Calculated properties

[DFT (r2SCAN)] LaNbO3 (space group Pnma): calculated density = 6.89 g/cm^3, atomisation energy per atom = 6.84 eV/atom
[r²SCAN+rVV10] CoRu2S6 (space group Pbca): Fermi-level density of states = 0.13 per eV per atom
[r²SCAN+U+rVV10] CrWF7 (space group C2/c): calculated density = 4.73 g/cm^3, E_hull (compound itself excluded from the hull) = 58 meV atom⁻¹
[r²SCAN+U] CaCuO2 (space group Cmcm): bulk modulus B = 116 GPa; vs measured: CaCuO2 (P4/mmm): bulk modulus 96 GPa
[r²SCAN+rVV10] MgScSbO5 (space group P21/c): V/N = 10.9 Å³/atom
[DFT (r2SCAN)] YGa3Ge (space group P21/m), spin-paired calculation: formation energy = -0.39 eV/atom
[DFT (r2SCAN)] CaSiAs2S6 (space group P1): theoretical minimum direct band gap = 2.29 eV
[DFT (r2SCAN)] La7B (space group P63/mmc): calculated density = 5.72 g/cm^3, atomisation energy per atom = 4.16 eV/atom, Fermi-level density of states = 1.00 per eV per atom
[r²SCAN+rVV10] RuNb2O7 (space group C2221): net magnetic moment μ = 0.00 Bohr magnetons per atom
[DFT (r2SCAN)] Li2YbMgS3 (space group Pnma): formation energy = -1.78 eV/atom
[r²SCAN+rVV10] Pd2Ir2S5 (space group Pbcn): calculated density = 8.19 g/cm^3, E_hull (compound itself excluded from the hull) = 214 meV atom⁻¹, atomisation energy per atom = 4.67 eV/atom, Fermi-level density of states = 0.47 per eV per atom
[DFT-PBEsol] Mg3Co2Ru (space group P-3m1): maximum local moment m_max = 1.21 Bohr magnetons, volume magnetization μ0M = 0.00 T, modulus of the electron spin polarization P(EF) = 0.00 %, energy of the lowest non-ferromagnetic order relative to the ferromagnetic state = -14 meV per magnetic atom
[DFT (r2SCAN)] Ni9Sn (001) (space group P4/mmm): specific surface energy = 1.75 J m-2
[DFT (r2SCAN)] SrMn2Co2Al2Ge2 (001) (space group P4mm): specific surface energy = 0.99 J m-2
[hybrid DFT (HSE06)] AgCuGa2Se4 (space group I-4): theoretical minimum direct band gap = 1.31 eV
[r²SCAN+rVV10] CoAl2Se4 (space group I-42m): calculated density = 4.34 g/cm^3, E_hull (compound itself excluded from the hull) = 2 meV atom⁻¹, atomisation energy per atom = 4.12 eV/atom
[r²SCAN+rVV10] Mn2VTe5 (space group P-1): V/N = 26.0 Å³/atom
[DFT (r2SCAN)] ZrFe3Co8Al4 (space group Pm-3m): formation energy = -0.38 eV/atom
[DFT (r2SCAN)] Ti4Cr2InGe (space group P-4m2): calculated density = 6.11 g/cm^3, E_hull (compound itself excluded from the hull) = 98 meV atom⁻¹, atomisation energy per atom = 4.24 eV/atom, Fermi-level density of states = 0.46 per eV per atom
[DFT (r2SCAN)] PdRuMoO6 (space group Pnnn): calculated density = 6.39 g/cm^3, E_hull (compound itself excluded from the hull) = 121 meV atom⁻¹, atomisation energy per atom = 5.00 eV/atom, Fermi-level density of states = 0.26 per eV per atom
[r²SCAN+U] CoGa2O5 (space group Pnnm): calculated density = 4.66 g/cm^3, E_hull (compound itself excluded from the hull) = 200 meV atom⁻¹
[DFT (r2SCAN)] Mn4GaGe3 (space group R3): rigidity modulus = 46 GPa, Young's modulus = 116 GPa
[DFT (r2SCAN)] Fe2GeO5 (010) (space group Pmc21): ionization potential = 6.64 eV
[DFT (r2SCAN)] Li3Y2InF12 (space group C2/c): rigidity modulus = 33 GPa, Young's modulus = 88 GPa
[DFT (r2SCAN)] AgMg2F6 (space group P42/mnm): formation energy = -2.95 eV/atom
[DFT (r2SCAN)] Co2CuGa4 (111) (space group P4/mmm): specific surface energy = 1.34 J m-2
[DFT (r2SCAN)] TiNbVSn (space group Pmmm): V/N = 17.6 Å³/atom
[r²SCAN+rVV10] PtHfIrO6 (space group Pmn21) (remark: the magnetic order is undecided): net magnetic moment μ = 0.02 Bohr magnetons per atom
[r²SCAN+rVV10] Bi2RuO5 (space group P1): calculated density = 9.01 g/cm^3, E_hull (compound itself excluded from the hull) = 37 meV atom⁻¹, atomisation energy per atom = 4.52 eV/atom, Fermi-level density of states = 0.07 per eV per atom
[DFT (r2SCAN)] K3BaNb4O12 (space group Im-3m): formation energy = -2.88 eV/atom
[DFT (r2SCAN)] CuFe5N4 (space group P-4m2): formation energy = 0.01 eV/atom
[r²SCAN+rVV10] Bi2PN (space group C2): V/N = 25.9 Å³/atom